Computed values

[GGA-PBEsol] beta-Si3N4, (0001) surface plane, 7.3 Å slab: calculated band gap Eg = 1.8 eV; vs experiment: bulk Si3N4 (amorphous): band gap = 5.0 eV (stoichiometric)
[HSEsol] W3MoSe4Te2S2 [Pm]: calculated band gap Eg = 1.1 eV
[GGA-PBEsol] 2H-ZnS, (10-10) surface plane, 9.8 Å slab: calculated band gap Eg = 2.3 eV; vs experiment: bulk ZnS (2H, P63mc): band gap = 3.91 eV (2 K, gap at Gamma)
[GGA-PBEsol] La2PtAu [Amm2], (010) surface plane, 5.9 Å slab: calculated band gap Eg = 0.0 eV
[PBE0@PBE] GaAlO3 [R-3], (0001) surface plane, 17.9 Å slab: calculated band gap Eg = 6.1 eV; vs experiment: GaAlO3 (alloy, R-3c): band gap = 6.45 eV (film, XPS energy-loss onset)
[r²SCAN] MgZn2-type BaMg2, (10-10) surface plane, 16.8 Å slab: calculated band gap Eg = 0.0 eV
[HSE] Hf2TiS6 [C2/m], nanosheet, 1-layer-thick film: calculated band gap Eg = 1.5 eV
[HSE06@PBE] Mg4H2O5 [P-3m1], nanosheet, 1-layer-thick film: calculated band gap Eg = 4.2 eV
[GGA-PBE] VCoCu [I4mm], (100) surface plane, 4.5 Å slab: calculated band gap Eg = 0.0 eV
[GGA-PBEsol] CoPtNiAl3 [Amm2]: calculated band gap Eg = 0.0 eV
[GGA-PBE] epsilon-Cu3Sn [Pmmn], (100) surface plane, 8.5 Å slab: calculated band gap Eg = 0.0 eV; vs experiment: bulk Cu3Sn (Cmcm): band gap = 0 eV (metallic, no gap)
[TPSS] AlCl3 [C2/m], nanosheet, number of layers: 2: calculated band gap Eg = 5.7 eV
[revPBE+D3(BJ)] GeP [C2/m]: calculated band gap Eg = 0.3 eV; vs experiment: band gap = 0.9 eV
[r²SCAN+rVV10] IrNi3 [R-3m], (11-20) surface plane, 5.2 Å slab: calculated band gap Eg = 0.0 eV
[vdW-DF-cx] hexagonal Y2O2S [P-3m1], (11-20) surface, 7.5 Å film: calculated band gap Eg = 2.5 eV; vs experiment: bulk Y2O2S (P-3m1): band gap = 4.6 eV
[GGA-PBEsol] Ga2NAs [R3m], (11-20) surface plane, 3.6 Å slab: calculated band gap Eg = 2.0 eV
[HSE06+D3(BJ)] Sb4Se3Te3 [C2/m]: calculated band gap Eg = 0.2 eV; vs experiment: Sb2Se1.5Te1.5 (alloy): optical gap = 0.09 eV (optical properties)
[rSCAN] InGaAl2P4 [Pm]: calculated band gap Eg = 1.8 eV
[GGA-PBEsol] chalcopyrite CdSnAs2, (110) surface plane, 8.6 Å slab: calculated band gap Eg = 0.6 eV; vs experiment: bulk CdSnAs2 (chalcopyrite, I-42d): band gap = 0.26 eV (0 K)
[HSE06@PBE] ordered CdSe0.5Te0.5 [R3m], (11-20) surface plane, 6.7 Å slab: calculated band gap Eg = 2.1 eV
[LDA] θ-Al2O3 [C2/m], (100) surface plane, 17.4 Å slab: calculated band gap Eg = 4.5 eV; vs experiment: bulk Al2O3 (θ, C2/m): band gap = 7.4 eV
[PW91] YNi, slab model of the (001) surface, about 11 Å thick, with aluminum in place of the outermost nickel: calculated band gap Eg = 0.0 eV
[LDA] Ba2SrHfTi2O9 [Cmmm]: calculated band gap Eg = 2.1 eV
[HSE] P2Se3 [C2/m]: calculated band gap Eg = 0.6 eV
[HSE06@PBE] ferroelectric orthorhombic ZrO2, (100) surface plane, 10.5 Å slab: calculated band gap Eg = 5.5 eV; vs experiment: bulk ZrO2 (P21/c): band gap = 5.5 eV
[GGA-PBEsol] tetragonal TlInTe2 [I4/mcm], (101) surface, 10.9 Å film: calculated band gap Eg = 0.6 eV; vs experiment: bulk TlInTe2 (I4/mcm): band gap = 0.86 eV (indirect)
[PBE+D4] ordered InAs0.5Sb0.5 [Pmn21], (100) surface plane, 9.1 Å slab: calculated band gap Eg = 0.8 eV; vs experiment: InAs0.5Sb0.5 (alloy, zinc blende, F-43m): band gap = 0.11 eV (film, 5 K, magneto-infrared transmission)
[GGA-PBE] InSb [P4/nmm], sheet, 3 layers: calculated band gap Eg = 0.0 eV; vs experiment: bulk InSb (sphalerite, F-43m): band gap = 0.18 eV (at Γ)
[HSE] Cd2SSe [P3m1], (11-20) surface, 10.5 Å film: calculated band gap Eg = 2.5 eV
[r²SCAN+D3(BJ)] GaS [R-3m]: calculated band gap Eg = 2.0 eV; vs experiment: GaS (3-layer polytype, R-3m): band gap = 2.55 eV (film, room-temperature photoluminescence)
[GGA-PBEsol] SrCo2As2 [I4/mmm], (101) surface plane, 7.4 Å slab: calculated band gap Eg = 0.0 eV
[PBE+D3(BJ)] WMoS3Te [Pmn21], nanosheet, 1-layer-thick film: calculated band gap Eg = 1.6 eV